Simulation summary

Q: What does r2SCAN give for pyrochlore cerium zirconate?
A: The formation energy is -3.77 eV/atom.

Experiment gives Y2O3 (Ia-3) a formation enthalpy of -1905.3 kJ/mol (298 K).
Q: What does r2SCAN give for cubic yttrium oxide in Ia$\bar{3}$ (nonmagnetic calculation)?
A: The formation energy is -3.88 eV/atom.

Measurements on Na2ZrO3 (C2/c) find a formation enthalpy of -1686 kJ/mol (powder, 298.15 K, hydrofluoric-acid solution calorimetry).
Q: What does r2SCAN give for monoclinic sodium zirconate in C2/m?
A: The formation energy is -2.81 eV/atom.

Task: estimate the r2SCAN result for tetragonal Hf3 Pd12 Zn1 in P4/mmm.
Answer: formation energy -0.77 eV/atom